Computed values

Within DFT-r2SCAN, the B20 rhodium germanide(001) surface (P213) (9.7 Å thick) (remark: doubtful: it includes the strain energy of another functional's geometry) is found to have a surface energy of 1.20 J/m2.

A (100) slab of tantalum niobium vanadium carbide (TaNb3V2C6) (C2/m) (4.6 Å thick) was studied in DFT (LDA), where its density of states within about 0.2 eV of the Fermi level equals 0.675 states/eV per atom.

Within DFT-PBE, zirconium tungsten ruthenium silicide (Zr3WRu2Si3) (Amm2) is found to have a formation energy of -0.83 eV/atom.

the Ga2S2Te(100) surface (I41md) (14.5 Å thick) was studied in DFT-PBE, where its electron affinity equals 3.51 eV.

Sb replacing Mo (site 2 of 2) in titanium molybdenum niobium sulfide (TiMo2NbS8) (P3m1) (1 out of 6) was studied in DFT (LDA) (remark: doubtful: it includes the strain energy of another functional's geometry), where its substitution energy equals 4.93 eV.

the Mg3SSeTe(100) surface (Imm2) (6.4 Å thick) was studied in PBE+D3(BJ) (remark: doubtful: it includes the strain energy of another functional's geometry), where its surface energy equals 0.65 J/m2.

the aluminium phosphate(100) surface (I-4) (10.1 Å thick) was studied in DFT-PBEsol, where its computed smallest direct gap equals 3.896 eV.

BaSrBiNbO6 (I-4) was studied in TPSS (remark: doubtful: it includes the strain energy of another functional's geometry), where its energy of mixing from Ba2BiNbO6 and Sr2BiNbO6 in the I4/m structure equals 0.754 meV/atom.

As measured, CdTe (F-43m) has an electron affinity of 4.28 eV. Within PBE0@PBE, the cadmium telluride(110) surface (14.0 Å thick) is found to have an electron affinity of 3.64 eV.

A 2D form of carbon (R-3m) (3-layer stack) was studied in rev-vdW-DF2, where its mean distance to the nearest neighbour equals 1.423 Å, its height between the outermost atoms equals 6.866 Å and its mean spacing of the layers equals 3.433 Å.

Within PET-OMat-S (machine-learned potential), a neutral N vacancy (site 2 of 4) in Ga3AlN4 (P3m1) (under +3% of biaxial strain in the (0001) plane, 32-atom cell, from the pure elements) is found to have a formation energy of 2.89 eV.

SnBiSbTe4 (R3m) was studied in revTPSS (remark: doubtful: the gap is so narrow that the bands may be inverted), where its hole mass (harmonic mean over directions) equals 0.074 m_e.

Within DFT-PBEsol, Ga replacing Zn in magnesium zinc oxide (Mg2ZnO3) (P-3m1) (1 out of 4) (remark: doubtful) is found to have a net spin moment of the cell of 0.085 μB and a largest spin moment on one atom of 0.027 μB.

Fe2PtPd (Pmmm) was studied in PET-OMat-S (machine-learned potential), where its bulk modulus equals 42 GPa.

Cl substituting for S (site 2 of 6) in Mg2Pb3SnS6 (P3m1) (1 in 18) was studied in DFT-PBEsol (remark: doubtful: it includes the strain energy of another functional's geometry), where its substitution energy equals -0.23 eV.

Al replacing Si (next to 3 Ge and 1 Si) in SnSi3Ge4 (P3m1) (1 out of 12) was studied in DFT (LDA), where its density of states within about 0.4 eV of the Fermi level equals 0.091 states/eV per atom.

the CuGaPCl(11-20) surface (R3m) (5.8 Å thick) was studied in revPBE+D3(BJ), where its ionization potential equals 5.22 eV.

Na2Ta2S5O (I4/mmm) was studied in DFT (LDA), where its formation energy equals -1.27 eV/atom.

Within r2SCAN+SOC, HfZrC2 (P4/mmm) is found to have a formation energy of -1.10 eV/atom.

Within PBE+D3(BJ), a 2D form of ReMoS2Se2 (C2/m) (2-layer stack) is found to have a work function of 4.54 eV.

Experiment gives ZnS (F-43m) a formation enthalpy of -206 kJ/mol (sphalerite, 298 K). Within PBEsol+D3, zinc-blende ZnS (F-43m) (remark: doubtful: it includes the strain energy of another functional's geometry) is found to have a formation energy of -0.89 eV/atom.

The neutral Te self-interstitial in cadmium manganese telluride (CdMnTe2) (Cm) (supercell size: 32 atoms, reference: pure elements) was studied in PET-OMat-S (machine-learned potential), where its formation energy equals 1.13 eV.

As replacing S in Sr3Sc2Cu2O5S2 (I4/mmm) (1 out of 4) was studied in vdW-DF-C09 (remark: doubtful: it includes the strain energy of another functional's geometry), where its substitution energy equals 2.00 eV.

A 2D form of black arsenic (2-layer stack) was studied in PBE+D3(BJ), where its cleavage energy equals 0.67 J/m2.

Experimentally, MgZnO2 (alloy, P63mc) has a band gap of 4.5 eV (film). magnesium zinc oxide (MgZnO2) (R-3m) was studied in DFT-PBEsol, where its computed smallest direct gap equals 2.680 eV.

Within DFT-PBEsol, the NiAs-type platinum monobismuthide(10-10) surface (P63/mmc) (11.3 Å thick) is found to have a density of states within about 0.2 eV of the Fermi level of 0.478 states/eV per atom.

tantalum tungsten selenide (TaW3Se8) (P-6m2) was studied in PBE+D3(BJ), where its formation energy equals -0.61 eV/atom.

Within DFT (LDA), Zr2S2SeTe (P3m1) is found to have a density of states within about 0.4 eV of the Fermi level of 0.574 states/eV per atom.

Bi substituting for Mo in BaMo6S8 (R-3) (16.7% Bi) was studied in AM05, where its density of states within about 0.4 eV of the Fermi level equals 0.414 states/eV per atom.

Experimentally, HfSiO4 (I41/amd) has a formation enthalpy of -2050 kJ/mol, or -3.542 eV/atom (powder, 298 K, drop solution calorimetry). hafnium orthosilicate (I41md) was studied in MACE-MPA-0 (machine-learned potential), where its formation energy equals -3.09 eV/atom.

Within PET-OMat-S (machine-learned potential), Te replacing Cl in B1 cesium chloride (1 out of 16) is found to have a substitution energy of 3.45 eV.

A (100) slab of tungsten titanium oxide (WTiO4) (I-4m2) (3.9 Å thick) was studied in DFT-PBE, where its mean distance to the nearest neighbour equals 1.868 Å, its distance between the film's outermost nuclei equals 2.873 Å and its shortest distance between two atoms equals 1.792 Å.